intermetallic Pu<sub>2</sub>TaRh<sub>9</sub> (P-3m1) by HSE06 => calculated E<sub>gap</sub> 0.00 eV
CaIr<sub>2</sub>GaSi (calcium iridium gallium silicide), (100)-cut slab, around 8 Å in thickness, indices relative to the ordered structure's axes, outermost Ca exchanged for Eu by PBEsol => calculated E<sub>gap</sub> 0.00 eV
Fe<sub>2</sub>Co<sub>2</sub>Ge (iron cobalt germanide) (R-3m), (0001) facet, 4.1 Å thin film by r²SCAN => calculated E<sub>gap</sub> 0.00 eV
InAsO<sub>4</sub> (indium arsenate) (I4<sub>1</sub>/amd), (110) facet, 9.7 Å thin film by GAM => calculated E<sub>gap</sub> 2.07 eV
intermetallic Fe<sub>2</sub>MoMn (Immm) by PBEsol+DMFT => calculated E<sub>gap</sub> 0.00 eV
Hf2Ta2TeSe (Imma) by r²SCAN+D3(BJ) => calculated E<sub>gap</sub> 0.00 eV
intermetallic TaNiAl<sub>2</sub> (P4/mmm), (110) facet, 6.0 Å thin film by PBEsol => calculated E<sub>gap</sub> 0.00 eV
Pb<sub>4</sub>SnSe<sub>5</sub> (lead tin selenide) (Immm), (100) facet, 8.6 Å thin film by AM05 => calculated E<sub>gap</sub> 1.02 eV
Ge<sub>3</sub>O<sub>4</sub>, (010)-cut slab, approx. thickness 12 Å, Se instead of the outermost O by HISS => calculated E<sub>gap</sub> 0.00 eV
A15 V3Ir (Pm-3n) by BLYP => calculated E<sub>gap</sub> 0.00 eV [lab value: band gap = 0 eV (A15, a metal, no gap)]
Ga3Al2P2Sb3 (Cm) by N12-SX => calculated E<sub>gap</sub> 1.30 eV
Sn<sub>5</sub>GeSi<sub>6</sub>N<sub>16</sub> (P1) by HSE06 => calculated E<sub>gap</sub> 3.19 eV
intermetallic HfNi<sub>3</sub> (Pmmn) by HSE06 => calculated E<sub>gap</sub> 0.00 eV
HfPtPd2 (I4/mmm) by HSE06 => calculated E<sub>gap</sub> 0.00 eV
GaAl2P2Sb (I-4m2), (100) surface, 10.0 Å film by r²SCAN+SOC => calculated E<sub>gap</sub> 0.67 eV
YCr<sub>6</sub>Ge<sub>6</sub> (yttrium chromium germanide) (P6/mmm), (10-11) facet, 11.6 Å thin film by PBEsol => calculated E<sub>gap</sub> 0.00 eV [lab value: bulk YCr6Ge6 (P6/mmm): band gap = 0 eV (a metal, no gap)]